DFT results

We ran PBE on CuAu-ordered Ga0.5Al0.5N (+3% strain along [001], no Poisson relaxation) (remark: without LO-TO splitting) and found that its maximum zone-center phonon frequency (no LO-TO splitting) is 653 cm⁻¹.
When ordered In0.5Ga0.5Sb [No. 166] is calculated with PET-OMAD-S (machine-learned potential) (remark: without LO-TO splitting), the maximum zone-center phonon frequency (no LO-TO splitting) is 121 cm⁻¹.
When ordered Ga0.25Al0.75N [No. 156] (+1.6% strain along [0001], no Poisson relaxation) is calculated with PBEsol (remark: without LO-TO splitting), the maximum zone-center phonon frequency (no LO-TO splitting) is 789 cm⁻¹.
When InB3P2Sb2 [No. 6] is calculated with MACE-MPA-0 (machine-learned potential) (remark: without LO-TO splitting), the maximum zone-center phonon frequency (no LO-TO splitting) is 564 cm⁻¹.
When rock-salt LiH is calculated with PBE (remark: without LO-TO splitting), the maximum zone-center phonon frequency (no LO-TO splitting) is 606 cm⁻¹. Experimentally, it has a highest zone-centre phonon of 590.4 cm⁻¹ (zone-centre TO phonon).
We ran PET-OMat-S (machine-learned potential) on Sc3Fe2AlO9 [No. 65] (remark: without LO-TO splitting) and found that its maximum zone-center phonon frequency (no LO-TO splitting) is 825 cm⁻¹.
When ordered InSe0.5S0.5 [No. 160] (+1.5% biaxial strain in (0001), no Poisson relaxation) is calculated with optB88-vdW (remark: without LO-TO splitting), the maximum zone-center phonon frequency (no LO-TO splitting) is 247 cm⁻¹.
When Hf2WVO8 [No. 12] is calculated with MACE-MPA-0 (machine-learned potential) (remark: without LO-TO splitting), the maximum zone-center phonon frequency (no LO-TO splitting) is 701 cm⁻¹.
We ran MACE-MPA-0 (machine-learned potential) on LaHg2 [P6/mmm] (remark: without LO-TO splitting) and found that its maximum zone-center phonon frequency (no LO-TO splitting) is 109 cm⁻¹.
When PdMnSi [No. 189] is calculated with PET-OMat-S (machine-learned potential) (remark: without LO-TO splitting), the maximum zone-center phonon frequency (no LO-TO splitting) is 440 cm⁻¹.
We ran SevenNet-0 (machine-learned potential) on PTaO4 [No. 63] (using the PVO4 cell parameters) (remark: without LO-TO splitting) and found that its maximum zone-center phonon frequency (no LO-TO splitting) is 1032 cm⁻¹.
We ran PBE on ordered Cd0.25Hg0.25Zn0.5S [No. 156] (biaxial ε∥ = -2%, (0001) plane) (remark: without LO-TO splitting) and found that its maximum zone-center phonon frequency (no LO-TO splitting) is 327 cm⁻¹.
We ran PET-OMat-S (machine-learned potential) on Co3Ni3Cu2 [No. 25] (remark: without LO-TO splitting) and found that its maximum zone-center phonon frequency (no LO-TO splitting) is 289 cm⁻¹.
We ran PET-MAD-S 1.6 (machine-learned potential) on Pt3Cu [Pmmm] (remark: without LO-TO splitting) and found that its maximum zone-center phonon frequency (no LO-TO splitting) is 197 cm⁻¹.
We ran PBEsol on B2NP [No. 156] ([1-100] axis strained uniaxially by -0.5%) (remark: without LO-TO splitting) and found that its maximum zone-center phonon frequency (no LO-TO splitting) is 971 cm⁻¹.
When tetragonal PbTiO3 (biaxial ε∥ = -1.5%, (001) plane) is calculated with PBEsol (remark: without LO-TO splitting), the maximum zone-center phonon frequency (no LO-TO splitting) is 706 cm⁻¹. As measured, unstrained PbTiO3 (tetragonal perovskite, P4mm) has a highest zone-centre phonon of 626.8 cm⁻¹ (ceramic, 300 K, unpolarised Raman).
When LuYIn2O6 [No. 44] is calculated with PBEsol (remark: without LO-TO splitting), the maximum zone-center phonon frequency (no LO-TO splitting) is 634 cm⁻¹.
We ran PET-OMat-S (machine-learned potential) on GeSc2Se2Te2 [No. 119] (remark: without LO-TO splitting) and found that its maximum zone-center phonon frequency (no LO-TO splitting) is 206 cm⁻¹.
We ran PET-OMat-S (machine-learned potential) on PtCo3GeSi3 [No. 6] (remark: without LO-TO splitting) and found that its maximum zone-center phonon frequency (no LO-TO splitting) is 422 cm⁻¹.
When chalcopyrite CuGaSe2 [No. 122] is calculated with PBE (remark: without LO-TO splitting), the maximum zone-center phonon frequency (no LO-TO splitting) is 230 cm⁻¹. Measurements on it find a highest zone-centre phonon of 257 cm⁻¹ (polarised infrared reflectivity).
When Ag2SnPbI6 [P4/m] is calculated with PET-OMAD-S (machine-learned potential) (remark: without LO-TO splitting), the maximum zone-center phonon frequency (no LO-TO splitting) is 146 cm⁻¹.
We ran rigid-ion Morse (force field) on ZnSnO3 [No. 12] (remark: without LO-TO splitting) and found that its maximum zone-center phonon frequency (no LO-TO splitting) is 786 cm⁻¹.
We ran Stillinger-Weber (force field) on ordered Cd0.25Hg0.75S0.875Se0.125 [No. 8] (remark: without LO-TO splitting) and found that its maximum zone-center phonon frequency (no LO-TO splitting) is 366 cm⁻¹.
When rutile (TiO2) (+3% biaxial strain in (100), no Poisson relaxation) is calculated with GFN1-xTB (tight binding) (remark: without LO-TO splitting), the maximum zone-center phonon frequency (no LO-TO splitting) is 612 cm⁻¹. Experiment gives unstrained TiO2 (rutile, P42/mnm) a highest zone-centre phonon of 826 cm⁻¹ (Raman).